crystal	space group	case	method	volume per atom [Å^3/atom]	experimental value
2H-ZnSe	-	-	PET-OMAD-S (machine-learned potential)	22.4	volume 22.39 Å³/atom (diffraction)
cubic ZrC	-	-	optB88-vdW	13.0	volume 12.98 Å³/atom (298 K, diffraction)
rock-salt YN	Fm-3m	-	WC	14.4	volume 14.65 Å³/atom (diffraction)
BeNi	Pm-3m	-	MS2	8.6	-
BN	F-43m	at 4 GPa	PET-OMat-S (machine-learned potential)	5.9	BN (F-43m) at ambient pressure: volume 5.91 Å³/atom (diffraction)
rhombohedral ordered GeS<sub>0.5</sub>Te<sub>0.5</sub>	R3m	biaxially strained by +0.75% in the (0001) plane	LDA	22.4	-
Sr3SnTe4	Pm-3m	-	PET-OMAD-S (machine-learned potential)	34.8	-
1T-SnSSe	-	biaxially strained by +1% in the (0001) plane	LDA	23.1	-